Computed values

| crystal | symmetry | system | theory | remark | result | experiment |
|---|---|---|---|---|---|---|
| O'3-sodium nickel oxide(100) slab | - | 5.0 Å film | DFT (r2SCAN) | - | surface energy 1.25 J/m2 | - |
| reidite (ZrSiO4) | I41/a | (001) surface, 7.8 Å film | DFT-LDA | doubtful: it includes the strain energy of another functional's geometry | surface energy 1.37 J/m2 | - |
| ordered Sc0.5Al0.5N | - | film with its surfaces parallel to the (110) planes, about 8 Å thick ({100} on the underlying cubic axes), with Y for the outermost Sc | DFT (PBE) | - | ionization energy 1.80 eV | - |
| In4GaP2As3 | R3m | - | DFT (PBEsol) | - | volume 26.0 Å³/atom | - |
| CaAl2Si2-type BaCd2As2(10-11) slab | P-3m1, no. 164 | 6.9 Å film | HSE06@PBE | - | calculated smallest direct gap 1.069 eV | bulk BaCd2As2 (P-3m1): band gap 0.73 eV (powder, photoluminescence) |
| ordered AlAs0.8Sb0.2 | I-4, no. 82 | Te_Sb center, 1 in 4 | DFT (PBEsol) | - | calculated widest gap near the Fermi level 1.259 eV; calculated gap between filled and empty levels 0.000 eV | - |
| ZrTa2C3 | P-3m1, no. 164 | H_i[0] center, 24-atom cell | DFT (PBEsol) | - | largest shift of a host atom 0.071 Å | - |
| InAlSe3(10-10) slab | R32, no. 155 | 5.9 Å film | DFT (PBE) | - | mean distance to the nearest neighbour 2.430 Å; distance between the film's outermost nuclei 7.037 Å; shortest distance between two atoms 2.295 Å | - |
| alpha-cristobalite silica(001) slab | P41212, no. 92 | 5.3 Å film | HSE06@PBE | - | ionization energy 9.44 eV | SiO2 (amorphous): ionisation energy 9.4 eV |
| Ti6CSi2 | P-62m | - | DFT (PBE) | - | volume 14.2 Å³/atom | - |
| C15 TiCo2 | Fd-3m, no. 227 | - | DFT (PBEsol) | - | density of states within about 0.4 eV of the Fermi level 1.388 states/eV per atom | - |
| ZrMoS4 | Pmmn, no. 59 | nanosheet, 1 layer | PBE+D3(BJ) | - | energy of formation -1.05 eV/atom | - |
| HfSn2Se6 | C2/m | neutral Cu interstitial, 27-atom cell, from the pure elements | DFT (PBE) | doubtful: it includes the strain energy of another functional's geometry | defect formation energy 0.49 eV | - |
| ordered Na2Mo0.5W0.5O4 | F-43m, no. 216 | - | DFT (PBEsol) | - | static permittivity 6.3 | - |
| Ba2SnPbO6(100) slab | I4/m, no. 87 | 11.8 Å film | DFT (r2SCAN) | - | electron affinity 5.54 eV | - |
| ordered In0.75Al0.25N(11-20) slab | P3m1, no. 156 | 3.4 Å film | HSE06@PBE | - | electron affinity 4.00 eV | - |